Simulation summary

Calculations on RhIrO4 (Cmmm) with r2SCAN yield a density of states within about 0.2 eV of the Fermi level of 0.513 states/eV per atom.
With PBEsol, we obtain for PtPdTe2S2 (P2/m) an energy of formation of -0.36 eV/atom.
With SevenNet-l3i5 (machine-learned potential), we obtain for Cs2PtAuO6 (Fm-3m) an energy of formation of -0.23 eV/atom.
Experimentally, NaFeO2 (Pna21) has a volume of 13.60 Å³/atom (diffraction). With CHGNet 0.3.0+D3(BJ) (machine-learned potential), we obtain for NaFeO2 (C2/m) (remark: doubtful) a volume of 10.6 Å³/atom.
With MACE-MPA-0 (machine-learned potential), we obtain for HfCr5CN5 (P3m1) a lowest optical phonon at the zone centre (negative if imaginary) of 72.77 cm⁻¹.
Calculations on CoPt3Ni2Cu6 (Pmm2) (+2.4% biaxial strain in the (100) plane, other dimensions held) with PBEsol yield a mean distance to the nearest neighbour of 2.588 Å, a shortest distance from Ni to its first shell of neighbours of 2.598 Å and a longest distance from Ni to its first shell of neighbours of 2.684 Å.
Calculations on Zn5S4Se (I-4m2) with LDA yield an energy of formation of -0.81 eV/atom.
With PBEsol, we obtain for Cu3In5 (Pm) a density of states within about 0.2 eV of the Fermi level of 0.351 states/eV per atom.
Calculations on CdZnMn4O8 (F222) with PBEsol yield a net moment of 0.00 μB/atom.
With MACE-MPA-0 (machine-learned potential), we obtain for CoNiGeSi (P21/m) ((010) in-plane biaxial strain of -1%) a volume of 12.6 Å³/atom.
With PBEsol, we obtain for Ni2Cu3Al (Pm) (+2.4% biaxial strain in the (001) plane) a net moment of 0.08 μB/atom.
With PBEsol, we obtain for RuNiGe4 (R-3m) a volume of 15.9 Å³/atom.
In experiments on KAlSiO4 (P31c), the volume is 14.32 Å³/atom (diffraction). With MACE-MPA-0 (machine-learned potential), we obtain for KAlSiO4 (P31c) a volume of 15.0 Å³/atom.
Calculations on PdNiGeSi (Pmn21) ((001) in-plane biaxial strain of -1%) with MACE-MPA-0 (machine-learned potential) yield a volume of 14.1 Å³/atom.
Calculations on Zr2SiN3 (P-3m1) with PBEsol yield a bulk modulus of 243 GPa.
With PBEsol, we obtain for BiIn2GaO6 (R3) (remark: doubtful) a hole mass (harmonic mean over directions) of 1.923 m_e.